Formula, Space group, System, Method, Remark, Result, measured
Nb1 S6 Se2 W3, "Imm2, No. 44", "neutral S vacancy defect (next to 1 Nb and 2 W), 24 atoms per supercell, pure elements as reference", rVV10, -, defect formation energy 3.28 eV, -
Ca2PdZn7, P-4m2, -, r²SCAN, -, lattice constant a 4.133 Å; lattice constant c 10.80 Å, -
N2 Na1 Ta1, "I4̄2d, No. 122", -, r²SCAN, doubtful, hole mass (harmonic mean over directions) 1.353 m_e, -
Ni1 O6 Os1 Tl2, "Fm3̄m, No. 225", "neutral Ni vacancy defect, 40-atom supercell", r²SCAN, "not the ground state; doubtful: the moment doesn't fit the electron count, so bands are partly filled on this k-mesh", net spin moment of the cell 5.801 μB; largest spin moment on one atom 1.708 μB, -
Ag2 Al4 Cu1 Ir1, "P3m1, No. 156", "neutral O interstitial defect, 32-atom supercell", vdW-DF-C09, -, density of states within about 0.4 eV of the Fermi level 0.272 states/eV per atom, -
Al1 Ga1 Se4 Sr1, "P4/nbm, No. 125", "(101) slab, slab thickness = 7.2 Å", HSE06, -, mean distance to the nearest neighbour 2.437 Å; distance between the film's outermost nuclei 6.660 Å; shortest distance between two atoms 2.229 Å, -
Ir2Pt, P-3m1, "(0001) surface, 13.4 Å film", HSE06, -, density of states within about 0.2 eV of the Fermi level 1.074 states/eV per atom, -
L10 AuCu, P4/mmm, -, r2SCAN+SOC, -, density of states within about 0.4 eV of the Fermi level 0.273 states/eV per atom, -
Au2 In3 Pt1 Y3, "P6̄2m, No. 189", "(101̄0) slab, slab thickness = 6.6 Å", r2SCAN+SOC, -, computed band gap 0.00 eV, -
Pt3In, P63/mmc, "(0001) surface, 4.6 Å film", HSE06, -, work function 5.05 eV, -
B1 La1 S3, "P2₁/m, No. 11", "(100) slab, slab thickness = 5.0 Å", TASK, -, electron affinity 3.14 eV, -
Cl1 Na1 O2, "C2/c, No. 15", "(010) slab, slab thickness = 12.9 Å", SevenNet-0 (machine-learned potential), -, surface energy 0.19 J/m2, -
Ir2 Ru1 Y4, "R3̄m, No. 166", "(101̄1) slab, slab thickness = 8.1 Å", r2SCAN+D3(BJ), -, surface energy 1.67 J/m2, -
Se4 Sn1 Zr1, "Cmc2₁, No. 36", "Br incorporated on the Se sublattice (site 4 of 4), on 1 of 24 sublattice sites", r2SCAN+D3(BJ), -, substitution energy -0.47 eV, -
Ag1 Cd1 Y10, "I4/mmm, No. 139", -, vdW-DF3-opt1, -, volume 28.6 Å³/atom, -
Bi3 Cs6 Sb3 Sn2, "P1, No. 1", -, PET-MAD-S 1.6 (machine-learned potential), -, transverse speed of sound in a polycrystal 1.295 km/s; elastic Debye temperature 118.9 K, -
Ti2Al3, P4/m, "(110) surface, 4.4 Å film", HSE06, -, work function 3.73 eV, -
S1 Se1 W1, "Pm, No. 6", "neutral S vacancy defect (site 1 of 4), 24-atom supercell", LDA, -, computed widest gap near the Fermi level 0.311 eV; computed gap between filled and empty levels 0.311 eV, "S1 Se1 W1 (P3m1): optical gap = 1.89 eV (film, 1 layer, 4 K, reflectance contrast and photoluminescence)"
Sr8AuN4, R-3m, -, GGA-PBEsol, -, density of states within about 0.4 eV of the Fermi level 0.265 states/eV per atom, -
Al5 Ti2, "I4/mmm, No. 139", "neutral Ti vacancy defect, 35-atom supercell", r²SCAN, -, density of states within about 0.4 eV of the Fermi level 0.619 states/eV per atom, -
Al2 S3, "R3̄, No. 148", "Si incorporated on the Al sublattice (site 2 of 3), on 1 of 16 sublattice sites", GGA-PBEsol, "doubtful: the moment doesn't fit the electron count, so bands are partly filled on this k-mesh", net spin moment of the cell 0.508 μB; largest spin moment on one atom 0.123 μB, -
Sc2Rh3Ga, P-3m1, "(10-10) surface, 3.8 Å film", r²SCAN, -, mean distance to the nearest neighbour 2.527 Å; distance between the film's outermost nuclei 2.912 Å; shortest distance between two atoms 2.447 Å, -
Au3 Cu2, "C2/m, No. 12", -, r²SCAN, -, shortest distance between two atoms 2.658 Å, -
Mg2 Mn1 Pd3, "P3̄m1, No. 164", "(101̄0) slab, slab thickness = 3.8 Å", HSE06, not the ground state, spin polarisation near the Fermi level -8.11 %, -